Computed values

Task: estimate the HSE06 result for RbTiSe$_2$ [C2/c].
Answer: lattice constant a 7.804 Å, lattice constant b 12.46 Å, lattice constant c 6.059 Å, density 3.589 g/cm³, mean distance to the nearest neighbour 2.756 Å and β of the conventional cell 113.7 °

Q: What does GGA-PBEsol give for RbVSe$_2$ [Fddd]?
A: The lattice constant a is 5.695 Å, the lattice constant b is 13.46 Å and the lattice constant c is 24.38 Å.

Q: What does r²SCAN give for Mn substituting for Ag (4-fold site) in Ag6SiSO8 [I41/amd] (1 in 12)?
A: The lattice constant a is 6.906 Å, the lattice constant c is 18.52 Å, the mean distance from the doped site to its 4 nearest neighbours is 2.163 Å and the change in volume per atom is 1.781 %.

Task: estimate the r²SCAN result for TiMoGe2Si2 [F222].
Answer: lattice constant a 4.754 Å, lattice constant b 8.500 Å, lattice constant c 8.651 Å, density 6.560 g/cm³, mean distance to the nearest neighbour 2.547 Å and mean distance from Mo to its 10 nearest neighbours 2.713 Å

Task: estimate the r²SCAN result for a sulfur-on-tellurium substitution (site 3 of 4) in Hg$_2$Zn$_3$SeTe$_4$ [Cm] (1 in 12).
Answer: lattice constant a 7.547 Å, lattice constant b 4.358 Å, lattice constant c 18.02 Å, mean distance from the doped site to its 4 nearest neighbours 2.463 Å and change in volume per atom -2.210 %

Task: estimate the r²SCAN result for NbPdCu$_4$ [F-43m].
Answer: lattice constant a 6.764 Å

Q: What does r²SCAN give for Al substituting for Ge in Co6SiGe2 [P-62m] (1 in 6)?
A: The lattice constant a is 6.623 Å, the lattice constant c is 2.686 Å, the mean distance from the doped site to its 11 nearest neighbours is 2.515 Å and the change in volume per atom is -0.194 %.

Task: estimate the r²SCAN result for PdTe5 [P2/m].
Answer: lattice constant a 5.202 Å, lattice constant b 4.153 Å and lattice constant c 8.227 Å

Task: estimate the r²SCAN result for a cobalt-on-rhodium substitution in Mn$_3$Rh$_2$Se$_8$ [C2/m] (1 in 4) (remark: not the ground state).
Answer: lattice constant a 12.54 Å, lattice constant b 7.244 Å, lattice constant c 6.523 Å, mean distance from the doped site to its 6 nearest neighbours 2.432 Å and change in volume per atom -1.398 %

Task: estimate the r²SCAN result for Zn substituting for Co in BaCo2Ge2 [I4/mmm] (10% Zn).
Answer: lattice constant a 4.022 Å, lattice constant c 12.29 Å, mean distance from the doped site to its 4 nearest neighbours 2.432 Å and change in volume per atom 1.600 %

Task: estimate the r²SCAN result for a carbon-on-sulfur substitution (site 2 of 2) in Y$_6$As$_2$PS$_3$ [P-1] (1 in 9).
Answer: lattice constant a 3.992 Å, lattice constant b 7.961 Å, lattice constant c 8.905 Å, mean distance from the doped site to its 6 nearest neighbours 2.597 Å and change in volume per atom -1.085 %

Q: What does r²SCAN+rVV10 give for NbW$_3$S$_5$Te$_3$ [P3m1]?
A: The lattice constant a is 3.340 Å and the lattice constant c is 26.05 Å.

Task: estimate the r²SCAN result for Pt9AuCu2 [P4/mmm].
Answer: lattice constant a 3.900 Å and lattice constant c 11.74 Å

Task: estimate the r²SCAN result for wolframite-type MgWO$_4$ [P2/c].
Answer: lattice constant a 4.680 Å, lattice constant b 5.683 Å and lattice constant c 4.937 Å
In experiments on it, a = 4.689, b = 5.675, c = 4.928 Å (wolframite, powder x-ray diffraction, on the paper's own axes).

Q: What does r²SCAN give for N substituting for S in KScS2 [R-3m] (3.12% N)?
A: The lattice constant a is 3.809 Å, the lattice constant c is 21.80 Å, the mean distance from the doped site to its 3 nearest neighbours is 2.068 Å and the change in volume per atom is -0.776 %.

Q: What does r²SCAN give for Al substituting for Zn in Cu2ZnSnO4 [C2/m] (1 in 4)?
A: The lattice constant a is 11.71 Å, the lattice constant b is 3.161 Å, the lattice constant c is 5.388 Å, the mean distance from the doped site to its 6 nearest neighbours is 1.945 Å and the change in volume per atom is -0.872 %.

Q: What does GGA-PBEsol give for Ta$_2$NbIn$_2$S$_6$ [C2]?
A: The lattice constant a is 9.948 Å, the lattice constant b is 5.744 Å and the lattice constant c is 8.536 Å.

Q: What does HSE06 give for Cs$_2$KCrBr$_6$ [Fm-3m]?
A: The lattice constant a is 11.35 Å, the density is 3.801 g/cm³, the mean distance to the nearest neighbour is 2.883 Å and the shortest distance between two atoms is 2.518 Å.

Q: What does r²SCAN give for a lead-on-aluminum substitution in Ta$_6$AlGe [Pm-3] (1 in 4)?
A: The lattice constant a is 5.187 Å, the mean distance from the doped site to its 12 nearest neighbours is 2.995 Å and the change in volume per atom is 1.441 %.

Q: What does r²SCAN give for an iodine-on-selenium substitution in SrGa$_2$Se$_2$Te$_2$ [Cccm] (1 in 8)?
A: The lattice constant a is 6.618 Å, the lattice constant b is 11.40 Å, the lattice constant c is 11.59 Å, the mean distance from the doped site to its 2 nearest neighbours is 2.838 Å and the change in volume per atom is 1.553 %.

Q: What does r²SCAN give for TaWSi$_4$ [P4/mmm]?
A: The lattice constant a is 3.236 Å, the lattice constant c is 7.980 Å, the density is 9.483 g/cm³, the mean distance to the nearest neighbour is 2.628 Å and the shortest distance between two atoms is 2.606 Å.

Q: What does r²SCAN+D3(BJ) give for a bismuth-on-tellurium substitution (site 2 of 3) in Hf$_2$NbS$_3$Te$_3$ [P3m1] (1 in 12)?
A: The lattice constant a is 3.660 Å, the lattice constant c is 19.31 Å, the mean distance from the doped site to its 3 nearest neighbours is 3.022 Å and the change in volume per atom is -0.633 %.

Task: estimate the r²SCAN result for CuPtF$_6$ [R-3].
Answer: lattice constant a 4.943 Å, lattice constant c 13.75 Å, density 6.379 g/cm³, mean distance to the nearest neighbour 1.957 Å and shortest distance between two atoms 1.952 Å

Task: estimate the r²SCAN result for Pd4Cu3Ga2 [P-3m1].
Answer: lattice constant a 4.204 Å, lattice constant c 7.929 Å, density 10.34 g/cm³, mean distance to the nearest neighbour 2.535 Å and shortest distance between two atoms 2.490 Å